{"compound": "WAsBr", "system": "point defect Te_As in a sheet, in-plane εxx = εyy = +2%, 1/12 substitution", "method": "DFT-LDA", "remark": "doubtful", "work function [eV]": 5.24}
{"compound": "HfTe2", "space_group": "P-3m1", "system": "2D slab, 2L", "method": "r2SCAN meta-GGA", "work function [eV]": 4.83}
{"compound": "(110) Co2PtAl surface", "space_group": "Pmmm", "system": "d_slab = 6.4 Å", "method": "DFT (PBEsol)", "work function [eV]": 4.98}
{"compound": "(0001) hcp Y surface", "system": "d_slab = 16.7 Å", "method": "DFT (PBEsol)", "work function [eV]": 3.32, "experimental value": "Y (P63/mmc): work function 3.1 eV (photoelectric measurement)"}